Calculated properties

With HISS, we obtain for CaNi2GeSi [P4/nmm] (remark: doubtful) an elastic constant C12 of 46.02 GPa. Calculations on Li2Ge2S3 [C2/m, #12] with rVV10 (remark: doubtful: it includes the strain energy of another functional's geometry) yield a formation energy of -0.78 eV per atom. Calculations on RuIr [P-3m1] (-3% biaxial strain in the (0001) plane, other dimensions held) with MACE-MPA-0 (machine-learned potential) yield an energy relative to the unstrained cell of 87.30 meV/atom and a mean in-plane stress, positive in tension of -35.74 GPa. With r²SCAN, we obtain for Ga5AlAs4Sb2 [P3m1, #156] ((0001)-plane biaxial strain: -2.4%) an energy relative to the unstrained cell of 14.72 meV/atom and a mean in-plane stress, positive in tension of -4.084 GPa. With PET-OMat-S (machine-learned potential), we obtain for ZrAu3S4 [P-43m] a longitudinal speed of sound in a polycrystal of 2.976 km/s, a transverse speed of sound in a polycrystal of 1.637 km/s and an elastic Debye temperature of 180.8 K. With r²SCAN, we obtain for Sr2CaSn3O9 [Pm, #6] a mean distance from the Sn site to its 6 nearest neighbours of 2.064 Å. Calculations on Rb2BaSiSe4 [I-42m, #121] with HSE06 yield a calculated band gap of 2.98 eV. With rev-vdW-DF2, we obtain for Bi2In2Sb2Se9 [C2/m, #12] a formation energy of -0.38 eV per atom. Calculations on Ag2SiO3 [P212121] (+1.5% biaxial strain in the (001) plane) with r²SCAN yield a longest distance from Ag to its first shell of neighbours of 2.934 Å and a strain normal to the (001) plane of -2.613 %. Calculations on Ni4Au5 [I4/mmm] with r²SCAN yield a net magnetic moment of 0.22 μB per atom. With MACE-MPA-0 (machine-learned potential), we obtain for Mg6NAsBi2 [Fm-3m, #225] a lowest optical phonon at the zone centre (negative if imaginary) of -74.54 cm⁻¹. With r²SCAN, we obtain for MgV2O5 [Cmcm] (+1.2% uniaxial strain along [001]) a largest spin moment on one atom of 1.024 μB, an energy relative to the unstrained cell of 0.540 meV/atom and a uniaxial stress, positive in tension of 1.308 GPa. Calculations on Ti3CoS6 [R3, #146] (R3 site ordering, fraction of unlike pairs = 50%) with r²SCAN yield a density of 3.774 g/cm³, a mean distance to the nearest neighbour of 2.402 Å, a lattice constant a of 5.921 Å and a lattice constant c of 34.34 Å. With SevenNet-l3i5 (machine-learned potential), we obtain for VSe [P63/mmc] (+2.4% uniaxial strain along [1-100]) (remark: not the ground state) a volume of 17.9 Å³ per atom. Experimentally, unstrained VSe (P63/mmc) has a volume of 16.59 Å³/atom (diffraction). Calculations on HNiOF [R3m, #160] (moments aligned ↑↑↓↓) with MGGAC yield a calculated band gap of 3.32 eV. Calculations on cubic perovskite PbSnO3 [Pm-3m] with PBEsol yield a median energy of the optical transitions of 5.852 eV.